Computed values

| compound | symmetry | case | theory | remark | result | experiment |
|---|---|---|---|---|---|---|
| Hf4GaGeB2 | P-6m2, No. 187 | - | LDA | - | mean atomic volume 16.5 Å³ per atom | - |
| SrPb5Se6 | C2/m, No. 12 | - | HSE06 | - | E_f -0.88 eV atom⁻¹ | - |
| InAl2B2Sb4As | Imm2, No. 44 | - | PBEsol | doubtful: the gap is so narrow that the bands may be inverted | directional harmonic mean hole mass ⟨1/m_h*⟩⁻¹ 0.152 m0 | - |
| Zr3Pt2NiGe3 | P3m1, No. 156 | - | PET-OMat-S+D3(BJ) (machine-learned potential) | - | E_f -0.91 eV atom⁻¹ | - |
| RbLaS2 | R-3m, No. 166 | - | rMGGAC | - | calculated bandgap energy 3.30 eV | RbLaS2 (R-3m): band gap = 3.84 eV (doped, band edge in photoluminescence excitation) |
| BaRu2SiP | I4mm, No. 107 | uniaxial [001] strain of -3% | OFR2 | - | mean atomic volume 19.3 Å³ per atom | - |
| AgInSn | C2/m, No. 12 | - | PET-OMat-S (machine-learned potential) | doubtful: it relaxed to a cell whose proportions differ from the given one's by over 8%; without LO-TO splitting | ω_max(Γ) 118 1/cm | - |
| Yb2O2Te | P-3m1, No. 164 | at 3 GPa | r2SCAN-L | - | mean atomic volume 17.4 Å³ per atom | - |
| zinc orthovanadate | R-3m, No. 166 | - | r2SCAN | - | calculated E_g^dir 3.128 eV | Zn3V2O8 (Cmce): band gap = 2.96 eV (powder, UV-vis absorption edge with integrating sphere) |
| Nb2Co4Si3 | P-3m1, No. 164 | - | HSE06 | - | calculated bandgap energy 0.00 eV | - |
| Ti2SnPtTe8 | P2/m, No. 10 | - | r2SCAN+D3(BJ) | - | calculated bandgap energy 0.00 eV | - |
| CaCuAuGeS4 | C2, No. 5 | - | HSE06 | doubtful: it includes the strain energy of another functional's geometry | E_f -0.74 eV atom⁻¹ | - |
| TaRuCo2 | P4/mmm, No. 123 | - | LDA | - | density of states within about 0.2 eV of the Fermi energy 0.987 states/eV per atom; mean Fermi velocity ⟨v_F⟩ 3.350 10⁵ m/s | - |
| NbMo3SSe7 | P3m1 | +0.8% biaxial strain in the (0001) plane | r2SCAN+rVV10 | - | mean atomic volume 20.9 Å³ per atom | - |
| niobium oxide diiodide | C2/m, No. 12 | - | SCAN+rVV10 | - | mean atomic volume 27.1 Å³ per atom | - |
| Sc2Ni2Ge3 | Cmcm, No. 63 | - | PBEsol | - | bulk modulus B_0 128 GPa | - |